First-principles data

crystal; space group; measured; theory; result
rhombohedral Sb2Se3; -; Sb2Se3 (Pnma): volume = 26.92 Å³/atom (diffraction); DFT (LDA); volume 25.6 Å³ per atom
monoclinic TiRuNi2Si8; P2/m; -; PET-OMat-S (machine-learned potential); bulk modulus 137 GPa